Task: estimate the PET-MAD-S 1.6 (machine-learned potential) result for LaSF (P4/nmm, #129).
Answer: volume per atom 19.1 Å³ per atom
Measurements on it find a volume of 18.96 Å³/atom (diffraction).

Task: estimate the PBEsol result for antifluorite Rb2Te (remark: doubtful).
Answer: harmonic mean of the directional hole effective masses 2.164 mₑ

Task: estimate the PET-OMAD-S (machine-learned potential) result for RhCuAl2 (P4/mmm, #123).
Answer: elastic tensor component C44 103.9 GPa, Hill-averaged Poisson ratio 0.317, v_L (polycrystal) 5.823 km s⁻¹, transverse sound velocity v_t of the polycrystalline aggregate 3.017 km s⁻¹ and elastic Debye temperature θ_D 427.6 K

Q: What does PBE+D3(BJ) give for zinc-blende CdTe (+1.5% biaxial strain parallel to (001))?
A: The calculated energy gap is 0.73 eV.
Experiment gives CdTe (F-43m) a band gap of 1.4 eV (p-type electrode).